{"formula": "Os4FeGa5", "sg": "P4/mmm", "case": "-1.6% biaxial strain in the (110) plane", "xc": "r²SCAN", "calculated band gap [eV]": 0.0}
{"formula": "MnIrCoPb", "sg": "F-43m", "xc": "GGA-PBEsol", "N(E) within ~0.2 eV of EF [states/eV per atom]": 0.308, "Fermi velocity averaged over the Fermi surface [10⁵ m/s]": 5.813, "spin polarization around the Fermi energy [%]": 74.93, "shear modulus (VRH average) [GPa]": 48.81, "VRH Young's modulus [GPa]": 134.6, "elastic stiffness c11 [GPa]": 217.3}
{"formula": "ordered La2Ru2Al0.5Ga0.5", "sg": "C2, #5", "xc": "HSEsol", "N(E) within ~0.2 eV of EF [states/eV per atom]": 0.294}
{"formula": "In2Y2B3N7", "sg": "Imm2, #44", "xc": "BEEF-vdW", "calculated band gap [eV]": 0.2}
{"formula": "FeCoPtNi", "sg": "Pmmm, #47", "case": "+1.5% uniaxial strain along [010]", "xc": "GGA-PBEsol", "net magnetic moment μ [μ_B/atom]": 1.4, "lab value": "unstrained Fe0.25Co0.25Ni0.25Pt0.25 (alloy, Fm-3m): saturation moment per atom = 1.456 μB (50 K, isothermal magnetization curve)"}
{"formula": "GeN", "sg": "Pnnm", "xc": "r²SCAN", "cell volume per atom [A^3/atom]": 15}
{"formula": "BaAlBr6", "sg": "Fm-3m, #225", "case": "at 1.5 GPa", "xc": "MS-B86bl", "cell volume per atom [A^3/atom]": 44}
{"formula": "Cs3FeO4", "sg": "I4/mmm, #139", "xc": "LDA", "net magnetic moment μ [μ_B/atom]": 0.6}
{"formula": "Sr2NiPt3Si4", "sg": "P-4m2, #115", "xc": "r²SCAN", "bulk modulus [GPa]": 119}
{"formula": "ScTi2MnO6", "sg": "R3, #146", "xc": "MS0", "calculated band gap [eV]": 0.0}
{"formula": "PbCdSTe", "sg": "R3m", "case": "at 1.5 GPa", "xc": "M06-2X", "calculated band gap [eV]": 3.1}
{"formula": "MoCu3S4", "sg": "Ima2, #46", "xc": "HSE06", "remark": "doubtful: it includes the strain energy of another functional's geometry", "ΔEf [eV per atom]": -0.3}
{"formula": "trippkeite (CuAs2O4)", "case": "+1.5% biaxial strain in the (110) plane, other dimensions held", "xc": "rev-vdW-DF2", "remark": "doubtful", "reciprocal of the direction-averaged inverse hole effective mass [m₀]": 2.967}
{"formula": "FeRh6Pd", "sg": "Pmm2, #25", "xc": "MACE-MPA-0 (machine-learned potential)", "remark": "not the ground state", "bulk modulus [GPa]": 223}
{"formula": "C26H34N4", "sg": "P-1", "case": "at 2 GPa", "xc": "GAM", "effective mass of electrons [m₀]": 2.17}
{"formula": "Zn4NiCuGa2", "sg": "P4/mmm, #123", "xc": "GGA-PBEsol", "ΔEf [eV per atom]": 0.0}